First-principles data

Compound, Symmetry, System, Method, Calculated bandgap energy [eV], lab value
Li3PSe3S, Cm, -, DFT-LDA, 1.94, -
Cd2Zn3S5, R3m, "(11-20) surface, 6.0 Å film", DFT (PBE), 2.17, -
HfSSe, "P3m1, No. 156", "freestanding sheet, thickness of 2 layers", PBE+D3(BJ), 0.64, -
SnGe2SiO8, "P2/m, No. 10", -, HSE06@PBE, 3.61, -
MgCdCl4, "C2/m, No. 12", "freestanding sheet, thickness of 3 layers", PBE0, 6.19, -
α-elemental tin, -, "(001)-oriented surface, H-passivated thin film, t = 6.5 Å", DFT (PBEsol), 1.16, bulk Sn (Fd-3m): band gap 0 eV (at an unstated temperature)
MnZnTe2, P-3m1, -, DFT-LDA, 0.00, "MnZnTe2 (alloy, F-43m): optical gap 2.0 eV (UV-vis-NIR absorption edge)"
BaLa2ZrO6, P21/c, -, HSE06@PBE, 3.95, -
CdMgSe2, "P3m1, No. 156", -, DFT (PBEsol), 1.39, -
ScIn2AlGa2N6, Cm, -, r2SCAN0, 3.22, -
perovskite barium metastannate, -, -, DFT (PBEsol), 0.70, "band gap 3.17 eV (cubic perovskite, single crystal, 5 K, optical absorption)"
Ge2SSe, "Pmc2_1, No. 26", -, GLLB-SC, 1.55, "Ge2SSe (alloy, Pnma): band gap 1.38 eV (polarised absorption and photoreflectance)"
zinc-blende mercury(II) sulfide, -, "(110)-oriented surface, 22.9-Å-thick slab", HSE06 hybrid DFT, 0.85, "HgS (F-43m): optical gap 0.54 eV (film, absorption edge from transmission and reflection)"
rutile titanium(IV) oxide, "P4_2/mnm, No. 136", "(100)-oriented surface, 7.0-Å-thick slab", DFT (PBE), 2.07, "bulk TiO2 (rutile, P42/mnm): band gap 3.0 eV (bulk)"
rock-salt caesium bromide, "Fm-3m, No. 225", -, HSE06 hybrid DFT, 5.50, CsBr (Pm-3m): band gap 7.3 eV
3C-SiC, F-43m, "(110) surface, 9.2 Å film, hydrogen-capped", HSE06@PBE, 2.99, "bulk SiC (3C, F-43m): band gap 2.36 eV (300 K)"
BiSbSeTe2, "C2/m, No. 12", "freestanding sheet, 1L", HSE06@PBE, 1.17, -
Ca2AuN, Cmcm, -, r2SCAN+D4, 0.00, -
BiSbTe3, "C2/m, No. 12", "freestanding sheet, thickness of 2 layers", PBE+D3(BJ), 0.47, -
alpha-thorium(IV) silicate, -, "(110)-oriented surface, 12.6-Å-thick slab", DFT (PBEsol), 4.30, -
NbTaLi2O6, "Amm2, No. 38", -, HSE06@PBE, 5.35, -
boron nitride, "Fmm2, No. 42", "freestanding sheet, 1L", r2SCAN meta-GGA, 5.25, "BN (hexagonal, P63/mmc): band gap 5.9 eV (monolayer, 298 K, approximate value)"
NiLaBN, "P4/nmm, No. 129", "(100)-oriented surface, 7.5-Å-thick slab", r2SCAN meta-GGA, 0.00, "bulk NiLaBN (P4/nmm): band gap 0 eV (a metal, no gap)"
monoclinic hafnium(IV) oxide, -, -, HSE06@PBE, 5.83, "band gap 6.0 eV (monoclinic, approximate)"
BaNCSI, P21/m, -, HSE06@PBE, 4.43, -
GaBAl6N8, "F-43m, No. 216", -, HSE03, 4.21, -
MgZnO2, P3m1, "(11-20) surface, 9.9 Å film", HSE06@PBE, 3.75, Mg0.5Zn0.5O (alloy): band gap 4.5 eV (film)
SnS, Pnma, "(010) surface, 4.0 Å film", MS2, 1.36, "bulk SnS (orthorhombic (GeS-type, Pnma)): band gap 1.16 eV (single crystal, 20 K, x-polarised optical absorption)"
Zn2PCl, -, sheet, HSE06@PBE, 1.09, -
InAl7N8, "P3m1, No. 156", -, DFT-LDA, 3.12, -
MgCd2PAs, P3m1, "(11-20) surface, 8.4 Å film", HSE06@PBE, 0.64, -
Cd3Se2Te, "Cmc2_1, No. 36", "(110)-oriented surface, 4.3-Å-thick slab", HSE06@PBE, 2.92, -